Calculated properties

Q: What does DFT-PBEsol give for the (110) HfPd4Zn5 surface (space group P4/mmm, tetragonal) (4.4 Å thick film)?
A: The calculated band-gap energy is 0.00 eV.

Task: estimate the hybrid DFT (HSE06) result for a (100) thin film of FeIr2Rh (t_film ≈ 8 Å, surface ∥ parent {110}_tet, Co replacing the outermost Fe).
Answer: calculated band-gap energy 0.00 eV

Q: What does HSE06+D3(BJ) give for Hf4Ni4BiSb3 (space group Fmm2, orthorhombic)?
A: The calculated band-gap energy is 0.00 eV.

Task: estimate the SOGGA result for the (11-20) CdIn4As4Se surface (space group R3m, rhombohedral) (6.5 Å thick film).
Answer: calculated band-gap energy 0.44 eV

Task: estimate the DFT (r2SCAN) result for Sc3TiNi2Pd2 (space group F222).
Answer: calculated band-gap energy 0.00 eV

Task: estimate the LDA (VWN) result for the (10-10) Pt3Sn surface (space group P6_3/mmc, hexagonal) (9.8 Å thick film).
Answer: calculated band-gap energy 0.00 eV

Q: What does hybrid DFT (HSE06) give for the (11-20) BaPdAgZn surface (space group R3m, rhombohedral) (11.2 Å thick film)?
A: The calculated band-gap energy is 0.00 eV.

Task: estimate the DFT-PBEsol result for the (101) V8Pt surface (space group I4/mmm, tetragonal) (11.4 Å thick film).
Answer: calculated band-gap energy 0.00 eV

Task: estimate the hybrid DFT (HSE06) result for the (010) RbHg2InTe4 surface (space group I222, orthorhombic) (13.2 Å thick film).
Answer: calculated band-gap energy 2.42 eV

Task: estimate the HISS result for Cu8Sn (space group I4/mmm, tetragonal).
Answer: calculated band-gap energy 0.00 eV

Q: What does r2SCAN-L give for La3BiIn4O12 (space group Pm, monoclinic)?
A: The calculated band-gap energy is 3.19 eV.

Q: What does r2SCAN+D3(BJ) give for a sheet of Ca2CdI6 (space group P-31m) (2 layers)?
A: The calculated band-gap energy is 3.26 eV.

Task: estimate the DFT (r2SCAN) result for V5FeC2 (space group Pmn2_1, orthorhombic).
Answer: calculated band-gap energy 0.00 eV

Task: estimate the hybrid DFT (HSE06) result for MgCd2CuO4 (space group Cmmm).
Answer: calculated band-gap energy 1.75 eV

Q: What does r2SCAN+D4 give for LiBeAs (space group P6_3mc, hexagonal)?
A: The calculated band-gap energy is 1.75 eV.

Task: estimate the HISS result for LaAgSi (space group Cmcm, orthorhombic).
Answer: calculated band-gap energy 0.00 eV

Q: What does hybrid DFT (HSE06) give for the (001) CaPdCd surface (space group Pnma, orthorhombic) (8.4 Å thick film)?
A: The calculated band-gap energy is 0.00 eV.

Q: What does hybrid DFT (HSE06) give for the (001) Co8In surface (space group I4/mmm, tetragonal) (3.6 Å thick film)?
A: The calculated band-gap energy is 0.00 eV.

Task: estimate the DFT-PBEsol result for Hf3Zr3P2As2 (space group Cm).
Answer: calculated band-gap energy 0.00 eV

Task: estimate the PBEsol+SOC result for Mn2AlB2 MAB phase (space group Cmmm).
Answer: calculated band-gap energy 0.00 eV
Experimentally, it has a band gap of 0 eV (metallic, no gap).

Task: estimate the sX-LDA result for a 2D form of CaBi2O4 (space group R-3m, rhombohedral) (2 monolayers).
Answer: calculated band-gap energy 2.86 eV

Q: What does hybrid DFT (HSE06) give for the (11-20) surface of BaRh2In (space group R-3m) (11.5 Å film)?
A: The calculated band-gap energy is 0.00 eV.

Q: What does HSEsol give for the (100) ordered Ga0.2Al0.8As0.2Sb0.8 surface (space group Imm2, orthorhombic) (4.3 Å thick film)?
A: The calculated band-gap energy is 2.06 eV.

Q: What does HISS give for the (010) ordered Mg0.2Zn0.8Se0.8Te0.2 surface (space group Cm, monoclinic) (6.1 Å thick film)?
A: The calculated band-gap energy is 3.30 eV.